## dhcp La
vdW-DF-cx results
average volume per atom: 33.9 Å3/atom
expt.: volume 37.42 Å³/atom (diffraction)

## cubic BaTiO3
PBE0 results
a: 3.977 Å
expt.: a = 4.01 Å (cubic perovskite)

## nickelphosphide (Ni3P)
r2SCAN+rVV10 results
incompressibility: 229 GPa
expt.: bulk modulus 195 GPa (295 K, synchrotron XRD in a diamond anvil cell with neon)

## anatase TiO2 (space group I41/amd)
HSE06 results
theoretical minimum vertical gap between the valence and conduction bands: 4.03 eV
expt.: smallest direct gap 3.5 eV (anatase)

## Eu2ZnGe2OS6 (space group P-421m)
B3LYP results
ΔHf: -1.41 eV atom⁻¹

## BaHgSe2 (space group Pmc21)
r2SCAN+D3 results
ΔHf: -1.37 eV atom⁻¹

## monoclinic Na2Ti3O7 (space group P21/m)
revPBE+D3 results
theoretical Eg: 3.17 eV
expt.: optical gap 3.7 eV (pristine, undoped, UV-vis diffuse reflectance)

## NbCo3 (space group P63mc)
LAK results
spin moment at the Nb site: 0.58 μ_B
spin moment at the Co site: 2.15 μ_B

## β-RuP4 (space group P-1)
SCAN results
a: 4.711 Å
b-axis length: 7.148 Å
lattice parameter c: 7.521 Å
unit-cell parameter α: 111.16 °
unit cell parameter beta: 90.38 °
unit-cell parameter γ: 100.46 °
expt.: a = 4.713 Å (diffraction, on the paper's own axes)

## rocksalt SrO
HSEsol results
average volume per atom: 16.6 Å3/atom
expt.: volume 14.99 Å³/atom (diffraction)

## tetragonal Cu4O3 (space group I41/amd), at the r²SCAN equilibrium geometry
LC-ωPBE results
theoretical minimum vertical gap between the valence and conduction bands: 7.64 eV
expt.: Cu4O3 (tetragonal paramelaconite, I41/amd): smallest direct gap 1.65 eV (film, UV-vis transmittance and reflectance)

## orthorhombic GdScO3 (space group Pnma)
PBE+D3 results
theoretical minimum vertical gap between the valence and conduction bands: 3.41 eV

## zincblende AlAs (space group F-43m)
PBE0 results
single-crystal elastic constant C33: 117 GPa
single-crystal elastic constant C44: 57.7 GPa
single-crystal elastic constant C66: 57.7 GPa
expt.: C44 57.2 GPa (zinc blende, 300 K)

## C15 YIr2 (space group Fd-3m)
r2SCANh results
ΔHf: -0.90 eV atom⁻¹
expt.: formation enthalpy -0.616 eV per atom (give or take 0.029, by direct-synthesis calorimetry)

## 9R-BaRuO3 (space group R-3m)
revPBE results
spin moment at the Ru site: 0.75 μ_B

## h-HoMnO3
BLYP results
shear modulus (isotropic average): 72.7 GPa
isotropic Young's modulus: 187 GPa
orientation-averaged Poisson's ratio: 0.289
single-crystal elastic constant C11: 209 GPa
single-crystal elastic constant C12: 91.7 GPa
single-crystal elastic constant C13: 115 GPa

## half-Heusler HfCoSb
optB88-vdW results
single-crystal elastic constant C33: 272 GPa
single-crystal elastic constant C44: 70.8 GPa
single-crystal elastic constant C66: 70.8 GPa

## LuNi2B2C (space group I4/mmm)
PBE+D3 results
shear modulus (isotropic average): 79.0 GPa
isotropic Young's modulus: 210 GPa
orientation-averaged Poisson's ratio: 0.327
single-crystal elastic constant C11: 292 GPa
single-crystal elastic constant C12: 173 GPa
single-crystal elastic constant C13: 141 GPa
expt.: C11 293.9 GPa (77 K, ultrasonic phase method), C12 163.4 GPa (77 K, ultrasonic phase method)

## orthorhombic In4Te3 (space group Pnnm), r2SCAN+rVV10 optimized structure
HSE06 with spin-orbit coupling results
theoretical Eg: 0.43 eV
expt.: band gap 0.46 eV

## AlB2-type CrB2 (space group P6/mmm)
r2SCAN results
atomization energy per atom: 5.64 eV atom⁻¹

## monoclinic CrF2 (space group P21/c)
r2SCAN+rVV10 results
ΔHf: -2.71 eV atom⁻¹
expt.: formation enthalpy -757 kJ/mol (298 K)

## rhombohedral B4C (space group R-3m)
r2SCAN results
lattice parameter c: 12.070 Å
expt.: a = 5.6, c = 12.12 Å (rhombohedral boron carbide, hexagonal axes, X-ray diffraction)

## orthorhombic CsGdCdSe3 (space group Cmcm)
vdW-DF3-opt2 results
average volume per atom: 31.2 Å3/atom
expt.: volume 31.48 Å³/atom (153 K, diffraction)

## C16 Zr2Ni (space group I4/mcm)
r2SCAN+D3 results
spin moment at the Ni site: 0.00 μ_B

## full-Heusler Co2MnSi
r2SCAN+D4 results
spin moment at the Co site: 1.09 μ_B
spin moment at the Mn site: 3.07 μ_B
expt.: ordered moment 0.75 μB (Heusler, for Co), ordered moment 3.57 μB (Heusler, for Mn)

## stibnite Sb2S3
r2SCAN+D4 results
highest Γ-point phonon frequency including LO-TO splitting: 348 1/cm

## antigorite (Mg48Si34O85(OH)62)
PBE0 results
a: 7.347 Å
b-axis length: 9.245 Å
lattice parameter c: 43.458 Å
unit cell parameter beta: 91.30 °

## orthorhombic Ba4Ru3O10 (space group Cmce)
HSE06+D3 results
theoretical minimum vertical gap between the valence and conduction bands: 1.66 eV

## rocksalt VO (space group Fm-3m)
r2SCAN+U results
theoretical minimum vertical gap between the valence and conduction bands: 2.69 eV

## BiCu3O2(SeO3)2Cl francisite
HSE06+D3 results
theoretical minimum vertical gap between the valence and conduction bands: 3.41 eV

## cubic Li2ZnGe (space group F-43m), at the r²SCAN equilibrium geometry
HLE17 results
theoretical minimum vertical gap between the valence and conduction bands: 0.54 eV

## Cu2MnAl Heusler alloy
vdW-DF3-opt2 results
spin moment at the Mn site: 3.29 μ_B
expt.: ordered moment 3.7 μB (for Mn, 77 K, neutron diffraction)